formula & space group & system & experiment & theory & remark & atomic volume [A^3/atom] \\
\hline
RbGeBrI$_{2}$ & Cm & +2.4% uniaxial strain along [001] & - & PBEsol & - & 39.5 \\
MgMnTe$_{2}$ & R3m & - & - & PBEsol & not the ground state & 32.3 \\
CdInTeSe & P4/mmm & +1.5% uniaxial strain along [110] & - & CHGNet 0.3.0 (machine-learned potential) & - & 28.0 \\
TlSe-type InTlTe$_{2}$ & - & - & volume = 32.28 Å³/atom (diffraction) & PBEsol & - & 31.5 \\
Li2BiNbO6 & Fm-3m & - & - & revTPSS & - & 13.4 \\
Sr$_{2}$InTaO$_{6}$ & C2/m & - & volume = 13.61 Å³/atom (diffraction) & PBE & - & 13.8 \\
GaB$_{2}$N$_{2}$P & P3m1 & - & - & PBE & - & 10.0 \\
B1 carborundum & - & - & SiC (R3m): volume = 10.35 Å³/atom (diffraction) & PBE & - & 8.4 \\
La4Ti3O12 & R-3 & - & volume = 12.33 Å³/atom (diffraction) & PBE & - & 12.6 \\
ordered Si$_{0.5}$Ge$_{0.5}$ & P$\bar{6}$m2 & -1.5% biaxial strain in the (10-10) plane & - & LDA & - & 20.3 \\
WC-type molybdenum monophosphide & - & at 10 GPa & MoP (P-6m2) at ambient pressure: volume = 14.35 Å³/atom (diffraction) & r2SCAN+rVV10 & - & 13.8 \\
KNaI2 & R-3m & +1.5% biaxial strain in the (0001) plane & - & PBEsol & - & 38.1 \\
berthierite (FeSb$_{2}$S$_{4}$) & - & - & volume = 21.77 Å³/atom (diffraction) & r2SCAN & - & 20.4 \\
elemental silicon & I$\bar{4}$3m & at 1 GPa & Si (Fd-3m) at ambient pressure: volume = 20.02 Å³/atom (298 K, diffraction) & SCC-DFTB (tight binding) & - & 22.1 \\
Ge3Sn3N8 & R3 & - & - & PBEsol & - & 13.0 \\
TaPtSe2Te2 & P2/m & - & - & rev-vdW-DF2 & - & 25.8 \\
hcp metallic silver & - & started as hcp & volume = 17.81 Å³/atom (diffraction) & EAM (force field) & - & 17.2 \\
Y$_{2}$HfSiO$_{7}$ & Cm & - & - & SevenNet-0 (machine-learned potential) & - & 14.9 \\
NaGe$_{5}$ & P$\bar{4}$2$_{1}$m & - & - & r2SCAN & - & 20.6 \\
ordered Ge$_{0.375}$Si$_{0.625}$ & Cm & at 6 GPa & - & r2SCAN & - & 19.8 \\
HgMnF$_{3}$ & Cmcm & - & - & PBE+U & - & 17.0 \\
ordered HgS0.25Se0.25Te0.5 & No. 6 & P = 1.5 GPa & - & MACE-MPA-0 (machine-learned potential) & - & 31.8 \\
GaNbC$_{2}$ & P6$_{3}$mc & +1.5% biaxial strain in the (11-20) plane & - & MACE-MPA-0 (machine-learned potential) & doubtful: it relaxed to a cell whose proportions differ from the given one's by over 8% & 13.1 \\
sodium orthostannate & P$\bar{1}$ & +1% uniaxial strain along [001] & unstrained Na4SnO4 (P-1): volume = 15.05 Å³/atom (293 K, diffraction) & PBE & - & 15.6 \\
MnHgSe$_{2}$ & Cm & +3% uniaxial strain along [001] & - & SevenNet-0+D3(BJ) (machine-learned potential) & - & 27.2 \\
Cd5HgS2Se4 & P3m1 & - & - & PBE+D3 & - & 27.1 \\
Ba$_{2}$TiSnO$_{6}$ & P4/mmm & -1.5% biaxial strain in the (001) plane & - & PBEsol & - & 13.0 \\
barium dichloride & P$\bar{6}$2m & -1% uniaxial strain along [0001] & unstrained BaCl2 (Fm-3m): volume = 32.95 Å³/atom (diffraction) & PBE & - & 30.0 \\
pentaniobium trisilicide & P6$_{3}$/mcm & - & Nb5Si3 (I4/mcm): volume = 16.03 Å³/atom (diffraction) & PET-MAD-S 1.6 (machine-learned potential) & - & 16.2 \\
TaTiW5Mo & R3m & - & - & PET-OMat-S (machine-learned potential) & - & 16.3 \\
K$_{3}$InCl$_{6}$ & Fm$\bar{3}$m & at 3 GPa & K3InCl6 (P21/c) at ambient pressure: volume = 27.65 Å³/atom (295 K, diffraction) & LDA & - & 26.8 \\
hafnium(IV) telluride & P$\bar{3}$m1 & - & - & r2SCAN+rVV10 & - & 30.9 \\